formula; case; functional; volume per atom [Å^3/atom]; expt.
half-Heusler magnesium silver antimonide; -; PET-OMAD-S (machine-learned potential); 22.6; MgAgSb (I-4c2): volume = 22.27 Å³/atom (diffraction)
B1 hafnium nitride; under 10 GPa; DFT (LDA); 10.8; HfN (Fm-3m) at ambient pressure: volume = 11.53 Å³/atom (diffraction)